First-principles data

## Li3N [Pm-3m], +3% uniaxial strain along [001], other dimensions held
HSE06 results
computed band gap: 1.63 eV
lab value: unstrained Li3N (hexagonal alpha-Li3N, P6/mmm): band gap = 2.18 eV (single crystal, optical measurement)

## LaAgIn<sub>5</sub> [P4/mmm, tetragonal]
LDA results
computed band gap: 0.00 eV

## LaLiOSe [P4/nmm]
HSE06 results
computed band gap: 3.70 eV

## RbNbO<sub>3</sub> [R3m, rhombohedral], on the lattice of KNbO3
r2SCAN0 results
computed band gap: 4.75 eV

## rhombohedral AsSe₂Tl [#160], on the lattice of TlAsTe2
HSE06 results
computed band gap: 0.84 eV

## MgAu<sub>5</sub>As [P4/mmm, tetragonal]
vdW-DF-C09 results
computed band gap: 0.00 eV

## Rb<sub>2</sub>Mg<sub>2</sub>PSb [P4mm, tetragonal]
HSE06 results
computed band gap: 1.82 eV

## WPtCd [P4/nmm, tetragonal], -1.5% biaxial strain in the (001) plane
HSE06 results
computed band gap: 0.00 eV

## RuPd3 [Pm-3m]
r2SCAN results
computed band gap: 0.00 eV

## BaRu2BGe2 [P4/mmm]
HISS results
computed band gap: 0.00 eV

## GaAl7N8 [Cmmm]
HSE06 results
computed band gap: 4.90 eV

## MgZn<sub>3</sub>Se<sub>3</sub>Te [Amm2, orthorhombic], +1.5% biaxial strain in the (001) plane
PBEsol results
computed band gap: 1.15 eV

## SiO<sub>2</sub> [P6<sub>3</sub>22, hexagonal]
HSE06 results
computed band gap: 7.30 eV
lab value: SiO2 (amorphous, fused silica): band gap = 9.0 eV (298 K)

## Cs<sub>2</sub>SnHgBr<sub>6</sub> [R-3, rhombohedral], +3.6% biaxial strain in the (0001) plane, other dimensions held
optB88-vdW results
computed band gap: 0.35 eV

## CaZrGeO<sub>5</sub> [C2/c, monoclinic], +0.8% biaxial strain in the (001) plane
DD-RSH-CAM results
computed band gap: 7.38 eV

## InBr<sub>2</sub>I [P6<sub>3</sub>/mmc, hexagonal]
HSE06 results
computed band gap: 1.84 eV

## CaZrO<sub>3</sub> [R-3, rhombohedral]
DD-RSH-CAM results
computed band gap: 8.21 eV

## Sc<sub>2</sub>NiSb [Amm2, orthorhombic], on the lattice of Sc2NiAs
HSE06 results
computed band gap: 0.00 eV

## Rb<sub>2</sub>TlInBr<sub>4</sub> [P2/m, monoclinic], on the lattice of K2TlInBr4
GW (G0W0@r2SCAN) results
computed band gap: 4.42 eV

## Pb<sub>2</sub>CdI<sub>6</sub> [P-31m, trigonal], -2.25% biaxial strain in the (0001) plane, other dimensions held
rev-vdW-DF2 results
computed band gap: 2.15 eV

## W<sub>3</sub>MoS<sub>4</sub>Te<sub>4</sub> [P3m1, trigonal], -3% biaxial strain in the (0001) plane, other dimensions held
vdW-DF3-opt1 results
computed band gap: 0.00 eV

## MgAl<sub>2</sub>Se<sub>4</sub> spinel
HSE06 results
computed band gap: 2.58 eV

## ZrNiSb [P6<sub>3</sub>mc, hexagonal]
PBEsol results
computed band gap: 0.00 eV

## pyrite-type PbO<sub>2</sub> [Pa-3, cubic]
HISS+SOC results
computed band gap: 0.88 eV
lab value: PbO2 (β, P42/mnm): optical gap = 1.7 eV